A neutral Se monovacancy (V_Se) in SSeSnZn in #160 (28-atom supercell, referenced to the pure elements) was studied in optB88-vdW (remark: doubtful: it includes the strain energy of another functional's geometry), where its E_form equals 1.8 eV.

Within PBEsol, AgBrClNa in #160 is found to have an a-axis lattice constant of 4.058 Å, a c lattice constant of 19.11 Å, a crystallographic density Dx of 4.500 g/cm^3, an avg. NN distance rNN of 2.791 Å and a minimum nearest-neighbour distance of 2.783 Å.

Within HSE06@PBE, the (010) face of BiNaS₂ in #43 (8.7-Å-thick slab) is found to have a calculated energy gap of 1.3 eV. As measured, BiNaS2 (alloy, Fm-3m) has a band gap of 1.4 eV (nanostructure, optical absorption).

Substitutional vanadium on the Mo site in MoO₆W in #103 (site fraction 1/4) was studied in PBEsol (remark: doubtful: the cells may differ in a second way, such as a distortion that only some of them made, so their differences needn't come from the stated change), where its a-axis lattice constant equals 5.251 Å and its atomic volume change ΔΩ/Ω0 equals 2.014 %.

Within AM05, AlInSb₂ in #156 is found to have a calculated widest gap in the density of states around EF of 0.294 eV and a calculated gap between the highest occupied and lowest unoccupied levels of 0.294 eV.

W3MoTeSe7 in Pm was studied in r²SCAN, where its calculated energy gap equals 0.0 eV.

Within PBE, the (11-20) surface of FeCoNi in P3m1 (6.0 Å film) is found to have a surface energy per unit area of 2.1 J m-2.

A neutral native Ga interstitial (Gaᵢ) in AlAs₄Ga₃ in #38 (32-atom supercell) was studied in PBEsol, where its calculated gap between the highest occupied and lowest unoccupied levels equals 0.000 eV.

Within PBEsol, Hf₃N₈Si₃ in #44 is found to have a cell volume per atom of 11 Å³ per atom.

Within LDA, the (110) surface of ZnO in F-43m (4.9 Å film) is found to have a calculated energy gap of 1.5 eV. Experiment gives bulk ZnO (zinc blende, F-43m) a band gap of 3.27 eV.

Within PBEsol+D3(BJ), a two-dimensional crystal of CdCl₂ in #115 (4L) is found to have a VBM depth below vacuum of 7.5 eV.

Within r²SCAN, the (11-20) surface of K2PtSi2 in P-3m1 (11.5 Å film) (remark: doubtful: the cells may differ in a second way, such as a distortion that only some of them made, so their differences needn't come from the stated change) is found to have a surface energy per unit area of 0.2 J m-2.

A (100) film of CaPd2As2 (about 9 Å thick (on the ordered crystal's own axes), with Ge for the outermost As) was studied in PBE, where its work function φ equals 4.1 eV.

Within PBEsol, a neutral H interstitial defect (Hᵢ) in face-centered cubic Pt (27-atom supercell, referenced to the pure elements) is found to have an E_form of 0.5 eV.

MnSe₂ in #205 was studied in PBEsol (remark: not the ground state), where its density of states within about 0.4 eV of the Fermi energy equals 0.735 states/eV per atom, its spin polarization near EF equals -86.81 % and its maximum local spin moment equals 1.113 μ_B. In the lab, MnSe2 (pyrite, Pa-3) shows an ordered moment of 5 μB (for Mn).

S₂Se in #5 was studied in PET-OMat-S+D3(BJ) (machine-learned potential), where its cell volume per atom equals 24 Å³ per atom.